Simulation summary

SevenNet-0 (machine-learned potential) predicts that hexagonal Zr₃S (P6₃22) (remark: doubtful: it relaxed to a cell whose proportions differ from the given one's by over 8%) has a c11 of 34.33 GPa, a c12 of 169.9 GPa, a c13 of 94.62 GPa, a c33 of 176.7 GPa and a c44 of 30.67 GPa. DFT (LDA) predicts that monoclinic K₂LaYO₄ (P2/m) (remark: doubtful: it includes the strain energy of another functional's geometry) has an E_form of -3.0 eV atom⁻¹. DFT-HSE06 gives rhombohedral CsNa₂Bi (R3m) an average volume per atom of 45 Å³ per atom. DFT-PBEsol predicts that tetragonal LiNbIrAl (P4̄2m) has an average volume per atom of 15 Å³ per atom. RPA@PBEsol gives tetragonal Rh₂CoAs (I4/mmm) (remark: doubtful: it includes the strain energy of another functional's geometry) an E_form of -0.2 eV atom⁻¹. PBEsol+DMFT gives trigonal Ti₂VSSe₅ (P3m1) (applied [112̄0]–[11̄00] shear of +3%) a calculated band gap E_g of 0.0 eV. r²SCAN+D3(BJ) predicts that tetragonal ordered Ta₂Se₀.₂₅S₀.₇₅ (I4mm) (pressurized to 12 GPa) has a volume strain ε_V of -8.308 %. TASK gives SiC2N4 (Pn-3m) (+1.2% biaxial strain in the (111) plane) a calculated band gap E_g of 5.6 eV. DFT-HSE06 predicts that orthorhombic LaMn₂Ge₂N (Cmmm) has a calculated band gap E_g of 0.0 eV. SevenNet-l3i5 (machine-learned potential) predicts that perovskite-type Mn₄C has a G_Hill of 69.77 GPa, an E_VRH of 165.5 GPa, a c11 of 313.1 GPa, a c12 of -24.67 GPa, a c44 of 34.86 GPa and a Poisson's ratio (Voigt–Reuss–Hill average) of 0.186. optB86b-vdW predicts that trigonal Ru₇Rh₂Ni (P3m1) has a density of electronic states g(E) within roughly 0.2 eV on either side of the Fermi level of 1.003 states/eV per atom. r²SCAN+rVV10 gives trigonal ZrPtSnSe₆ (P3m1) (remark: doubtful: the gap is so narrow that the bands may be inverted) a harmonic mean of the directional hole effective masses of 0.865 m0. DFT-HSE06 predicts that SrCuZnGe2 (I-4m2) has an incompressibility of 68 GPa. DFT-PBEsol gives tetragonal Ti₃NbCoAl₅ (P4mm) a calculated band gap E_g of 0.0 eV. SevenNet-0 (machine-learned potential) gives trigonal ordered In₀.₁₂₅Ga₀.₃₇₅Al₀.₅N (P3m1) (pressurized to 12 GPa) an average volume per atom of 11 Å³ per atom. MACE-MPA-0 (machine-learned potential) gives cubic CaSiSe₃ (Pm3̄m) a G_Hill of 11.59 GPa, an E_VRH of 32.09 GPa, a c11 of 83.16 GPa, a c12 of 28.12 GPa, a c44 of 5.91 GPa and a Poisson's ratio (Voigt–Reuss–Hill average) of 0.385. DFT (LDA) gives AlB2-type NbB₂ (P6/mmm) a density of electronic states g(E) within roughly 0.2 eV on either side of the Fermi level of 0.327 states/eV per atom and a ⟨v_F⟩ of 8.482 10⁵ m/s. DFT-HSE06 gives monoclinic ordered Ga₀.₄Sc₀.₆N (C2/m) (under biaxial strain of +3% in the (010) plane, other dimensions fixed) a calculated band gap E_g of 2.2 eV. LAK predicts that hexagonal In₃BN₄ (P6̄m2) has a calculated band gap E_g of 0.0 eV. When unstrained BeO (P42/mnm) is measured, the volume is 6.97 Å³/atom (diffraction). r²SCAN-L gives β-BeO ([100] axis strained uniaxially by -3%) an average volume per atom of 7 Å³ per atom. DFT-r2SCAN predicts that hexagonal UAgSn (P6₃/mmc) has a density of electronic states g(E) within roughly 0.2 eV on either side of the Fermi level of 0.846 states/eV per atom, a spin polarisation in the vicinity of the Fermi level of 35.86 % and a largest atomic spin magnetic moment of 2.943 Bohr magnetons. DFT-HSE06 predicts that AgGa2PSe2 (I-4m2) has a strong-absorption onset (α = 10 μm⁻¹) of 2.814 eV, a R(589 nm) of 25.44 %, an index of refraction at 589 nm of 3.023, a k at 589 nm of 0.184, an index of refraction at 193 nm of 2.464 and a k at 193 nm of 1.936. DFT-r2SCAN predicts that trigonal ordered In₀.₅Al₀.₅P₀.₅As₀.₅ (P3m1) has an average volume per atom of 24 Å³ per atom. B3LYP gives trigonal GaAs₅Se₆Te₃ (P3m1) a calculated direct gap E_g,dir of 1.240 eV.